Calculated properties

HSE06@PBE predicts that rhombohedral tungsten disulfide (+1.6% uniaxial strain along [11-20]) has a calculated E_g^dir of 2.338 eV. In experiments on unstrained WS2 (3R, R3m), the smallest direct gap is 2.06 eV (77 K, A exciton transition energy, exciton binding not added). r2SCAN gives zinc oxide [P4/mmm] (-2% biaxial strain in the (001) plane) (remark: doubtful: the gap is so narrow that the bands may be crossed or inverted) a calculated band-gap energy of 0.13 eV. Experimentally, unstrained ZnO (P63mc) has a band gap of 3.2 eV (bulk). r2SCAN gives TaNbO5 [Cm] (-2.25% biaxial strain in the (001) plane) a harmonic average of the effective mass of holes over crystal directions of 1.315 mₑ and an average of the two in-plane principal stresses (tension taken as positive) of -3.828 GPa. revPBE+D3(BJ) gives Al1 Bi1 O3 [R3̄c] a calculated E_g^dir of 2.754 eV. PET-OMAD-S (machine-learned potential) predicts that Be3 S4 Se2 Zn3 [Cm] (+1% uniaxial strain along [001], other dimensions held) has a strain energy E_s of 0.813 meV per atom and a σ (uniaxial, tension positive) of 1.464 GPa. LDA predicts that Mo1 S1 Se1 [P6̄m2] (+0.5% uniaxial strain along [0001]) has a volume of 18.3 Å³/atom. PBEsol predicts that Ba2PdHgO4 [P4/mmm] has a volume of 19.1 Å³/atom. PBEsol gives Fe2 O14 P4 Sr1 [P1̄] (+3% biaxial strain in the (001) plane) (remark: not the ground state; doubtful) an effective mass of electrons of 6.47 mₑ. PBE+U gives BeMn2GeO4 [C2221] a highest spin moment of any atom of 4.510 Bohr magnetons. PET-OMat-S+D3(BJ) (machine-learned potential) gives jadeite (NaAlSi2O6) [C2/c] (+1.5% biaxial strain in the (001) plane) a strain energy E_s of 3.718 meV per atom and an average of the two in-plane principal stresses (tension taken as positive) of 3.756 GPa. PBE+D3 gives CuAu-ordered Ga2AsSb [P-4m2] a volume of 26.4 Å³/atom. PET-OMAD-S+D3(BJ) (machine-learned potential) gives Al2 In1 N4 Sc1 [P4̄2m] (remark: without LO-TO splitting) a highest-frequency Γ mode without LO–TO splitting of 672 cm^-1. PBE gives a free-standing 2D crystal of Re1 S2 Se2 V1 (-0.5% uniaxial strain in its plane, at right angles to a shortest lattice vector) (remark: doubtful) an electron affinity of 4.26 eV. PBE predicts that Fe2CoCu [P2/m] (+2.4% biaxial strain in the (001) plane) has a cell parameter a of 4.525 angstrom, a b-axis lattice constant of 2.584 angstrom, a unit-cell parameter c of 4.378 angstrom, a ρ_calc of 8.112 g/cm^3, an avg. NN distance r_NN of 2.536 angstrom and a shortest Fe–neighbor distance in the first coordination shell of 2.536 angstrom. PBEsol gives Co1 Ir1 [R3̄m] an intraband plasma frequency ω_p (E ∥ c) of 7.502 eV, a product of resistivity and electron mean free path, averaged over directions of 4.174 10⁻¹⁶ Ω m², an in-plane ρλ product of 4.090 10⁻¹⁶ Ω m² and a ρ_0 × λ (∥ c) of 4.353 10⁻¹⁶ Ω m². GFN1-xTB (tight binding) predicts that N8 Si5 Zr1 [Pm] (-1.6% biaxial strain in the (100) plane) has a calculated band-gap energy of 1.55 eV. PBEsol predicts that In7Sb [P-6m2] has a volume of 25.6 Å³/atom. GFN1-xTB (tight binding) gives In7P4As3 [Cm] a lowest zone-center optical phonon frequency (negative if imaginary) of 26.64 cm^-1. PBEsol predicts that Ga2 In1 N4 Sc1 [P3m1] (+1% uniaxial strain along [0001], other dimensions held) has a calculated E_g^dir of 1.069 eV. r2SCAN+SOC gives As1 Hg1 Pt1 [P4/nmm] (at 1.5 GPa) a calculated band-gap energy of 0.00 eV. PBEsol gives F6 In1 Sc1 Tl2 [Fm3̄m] a cell parameter a of 9.050 angstrom, a ρ_calc of 6.116 g/cm^3 and an avg. NN distance r_NN of 2.301 angstrom. PBE gives Ag3 Au1 Ga1 In3 [Amm2] (-3% biaxial strain in the (010) plane) (remark: doubtful) a maximum distance from Au to its first-shell neighbors of 3.296 angstrom. GFN1-xTB (tight binding) predicts that h-boron nitride [P6₃/mmc] (-1.5% uniaxial strain along [1-100]) has a volume of 9.1 Å³/atom. In experiments on unstrained BN (P63/mmc), the volume is 9.04 Å³/atom (diffraction). MEAM (force field) predicts that Fe2CoNi [P4/mmm] (remark: doubtful: the cell is unstable against strain in DFT) has a compression modulus of 196 GPa. SevenNet-0 (machine-learned potential) gives TiRuIr2O8 [Cmm2] (-0.8% uniaxial strain along [010]) a strain energy E_s of 0.657 meV per atom and a σ (uniaxial, tension positive) of -2.404 GPa. PET-OMAD-S (machine-learned potential) predicts that Cd6 S7 Zn1 [Cm] has a polycrystalline shear modulus in the Voigt-Reuss-Hill approximation of 18.58 GPa, a Hill Young's modulus E_H of 50.64 GPa, a VRH Poisson's ratio of 0.362, a longitudinal sound speed in the polycrystalline material of 4.240 km s⁻¹, a polycrystalline transverse sound velocity of 1.969 km s⁻¹ and a θ_D from the mean sound velocity of 229.3 K. PBE gives MnSe [Pmc21] (-2% uniaxial strain along [100]) a highest spin moment of any atom of 4.419 Bohr magnetons. PBE predicts that YRe2SiC [Cmcm] (-1% biaxial strain in the (001) plane) has a maximum distance from Si to its first-shell neighbors of 2.490 angstrom and a lattice strain perpendicular to the (001) planes of 0.979 %. PBE gives Mg3 Se2 Sn2 Te3 [I4mm] (at 2 GPa) a cell parameter a of 4.215 angstrom, a unit-cell parameter c of 29.57 angstrom, a ρ_calc of 5.381 g/cm^3, an avg. NN distance r_NN of 2.850 angstrom and a mean bond length between the Mg site and its 6 nearest neighbours of 2.962 angstrom. PBE gives Al1 Ga2 In1 P4 [Cm] a harmonic average of the effective mass of holes over crystal directions of 0.225 mₑ. GW (G₀W₀@PBE) predicts that Hf1 Pt1 S4 [P2/m] has a calculated band-gap energy of 1.41 eV. PW91 predicts that Ge4 Pb1 Se2 Te3 [Cm] (remark: doubtful: it includes the strain energy of another functional's geometry) has an E_f of -0.17 eV/atom.